Calculated properties

Compound  Space group  System  experimental value  Theory  Remark  E_vac − EF [eV]
rutile-type PdF2  P42/mnm  (100) surface, 7.2 Å film  -  PBEsol  -  6.62
(10-10)-oriented BaTaS3 surface  P63/mmc  5.9 Å thin film  -  PBE  -  2.73
(110)-oriented Ti2PdZn surface  P4/mmm  9.0 Å thin film  -  rev-vdW-DF2  -  4.75
VCoAg  Imm2  (100) surface, 4.4 Å film  -  PW91  doubtful  4.06
(001)-oriented CrGeTe2 surface  Pnnm  8.2 Å thin film  -  PBE  -  4.36
C (carbon)  Fmmm  two-dimensional crystal, 1 ML  C (graphene, P63/mmc): work function = 4.31 eV (monolayer, film, 300 K, scanning Kelvin probe microscopy with gold-calibrated tip)  r2SCAN+rVV10  -  4.26
(11-20)-oriented Re3N surface  P-6m2  7.0 Å thin film  -  rev-vdW-DF2  -  5.06
CdI2-type ferrous iodide  -  two-dimensional crystal, 3 monolayers  -  PBEsol  -  4.81
MoB4  Immm  (110) surface, 7.6 Å film  -  PBEsol  -  5.10
(001)-oriented B1 niobium(IV) carbide surface  -  11.2 Å thin film  NbC (Fm-3m): work function = 4.02 eV (298 K)  PBE  -  3.65
ordered W0.5Mo0.5Te2  Pmn21  two-dimensional crystal, 1 ML  -  PBE+D3(BJ)  -  4.41
(11-20)-oriented PtSTe surface  P3m1  9.6 Å thin film  -  PBE  -  5.02